First-principles data

- Mg2ZnCdPt2O8 (Imm2): r²SCAN mean distance from Cd to its 4 nearest neighbours 2.135 Å
- molybdenum zirconium tin selenide MoZrSnSe6 (No. 146): HSE computed band gap 0.2 eV
- scandium titanium platinum nitride Sc2TiPtN (No. 123): r²SCAN volume 15 Å³/atom
- Pd5AgS (P4/mmm): r²SCAN (remark: doubtful) density of states within about 0.2 eV of the Fermi level 0.499 states/eV per atom
- Sc3InN4 (Pm-3m), -3% uniaxial strain along [111]: GGA-PBEsol energy relative to the unstrained cell 11.82 meV/atom, uniaxial stress, positive in tension -10.71 GPa
- Cu-Zn compound Cu3Zn (No. 25): MACE-MPA-0 (machine-learned potential) formation energy -0.1 eV/atom [lab value: Cu3Zn (phase not stated): formation enthalpy = -30.1 kJ/mol (298 K)]
- β-Sn (I41/amd), -1.2% biaxial strain in the (100) plane: GFN1-xTB (tight binding) (remark: doubtful) volume 23 Å³/atom [lab value: unstrained Sn (I41/amd): volume = 27.06 Å³/atom (298 K, diffraction)]
- Al-Rh compound Al2Rh (No. 12): HSE density of states within about 0.2 eV of the Fermi level 0.353 states/eV per atom
- ZnCdMgTeO6 (No. 146): r²SCAN+D3(BJ)-ATM (remark: without LO-TO splitting) highest zone-center phonon 722 cm-1
- lutetium lead oxide Lu2Pb2O7 (No. 227), in the unit cell of Lu2Sn2O7: r²SCAN computed smallest direct gap 1.732 eV
- gallium aluminum antimonide GaAl3Sb4 (No. 215): WC volume 30 Å³/atom
- beta-PtO2 (No. 58), -4.5% axial strain along [001] at fixed cross-section: PET-OMAD-S+D3(BJ) (machine-learned potential) lowest optical phonon at the zone centre (negative if imaginary) 185.0 cm⁻¹
- Al2AsPSe6Te2 (No. 1): PET-OMat-S (machine-learned potential) volume 30 Å³/atom
- lanthanum cobalt nickel phosphide LaCoNiP2 (No. 119), (001) in-plane biaxial strain of +1%: GGA-PBEsol density of states within about 0.2 eV of the Fermi level 0.919 states/eV per atom, spin polarisation near the Fermi level -28.56 %, largest spin moment on one atom 0.617 μB, energy relative to the unstrained cell 0.959 meV/atom, mean in-plane stress, positive in tension 0.818 GPa
- ScCdAsS (No. 160): r²SCAN volume 27 Å³/atom
- magnesium beryllium mercury telluride Mg2BeHgTe4 (No. 111): r²SCAN hole mass (harmonic mean over directions) 0.310 m_e, highest zone-centre vibration of the computed cell 397.0 cm⁻¹, energy of mixing from Be3HgTe4 and Mg3HgTe4 in the P-43m structure 13.76 meV/atom
- palladium zinc fluoride PdZnF6 (No. 148): DD-RSH-CAM computed band gap 6.7 eV
- HfMo2O8 (P-3m1), -2.4% biaxial strain in the (0001) plane: HSE06+D3 lattice constant a 5.685 Å, density 4.629 g/cm³, mean distance to the nearest neighbour 1.765 Å, shortest distance from Mo to its first shell of neighbours 1.691 Å, longest distance from Mo to its first shell of neighbours 1.768 Å
- W3VCN3 (No. 156): HSE density of states within about 0.2 eV of the Fermi level 0.368 states/eV per atom
- chalcopyrite AlGaN2, (001) in-plane biaxial strain of -1.5%: PET-OMat-S (machine-learned potential) (remark: without LO-TO splitting) highest zone-center phonon 716 cm-1
- magnesium cadmium selenide MgCdSe2 (No. 115): TM volume 27 Å³/atom
- Fe-Co-Ga compound FeCo2Ga (No. 225), (001) in-plane biaxial strain of +0.8%: HSE03 computed band gap 0.0 eV [lab value: unstrained FeCo2Ga (Fm-3m): band gap = 0 eV (metallic, no gap)]
- In2C3N6 (C2/m), +1.5% uniaxial strain along [100]: r²SCAN+D4 energy relative to the unstrained cell 0.503 meV/atom, uniaxial stress, positive in tension 0.947 GPa
- V-Cr compound VCr2 (No. 227): LDA (remark: without LO-TO splitting) highest zone-center phonon 493 cm-1
- Cs-Mg-Bi compound CsMg4Bi3 (No. 123): r²SCAN volume 34 Å³/atom
- ScSrBaAsO6 (No. 216): GGA-PBEsol static dielectric constant 26
- SnSi3Ge4 (No. 156): r²SCAN (remark: without LO-TO splitting) highest zone-center phonon 455 cm-1
- La2O2Se (No. 164): GGA-PBEsol volume 20 Å³/atom [lab value: volume = 20.44 Å³/atom (diffraction)]
- Ga3AgAs2Se2 (No. 115): GGA-PBEsol (remark: without LO-TO splitting) highest zone-center phonon 270 cm-1
- silver titanium telluride Ag4TiTe4 (No. 121), (110) in-plane biaxial strain of -1.5%: PET-OMAD-S+D3(BJ) (machine-learned potential) volume 27 Å³/atom
- ScCdAlO4 (R3m): r²SCAN density 4.998 g/cm³, mean distance to the nearest neighbour 1.971 Å, lattice constant a 3.283 Å, lattice constant c 26.51 Å, mean distance from the Cd site to its 4 nearest neighbours 2.152 Å
- aluminum gallium vanadium oxide AlGaV2O8 (No. 12): HSE computed smallest direct gap 4.937 eV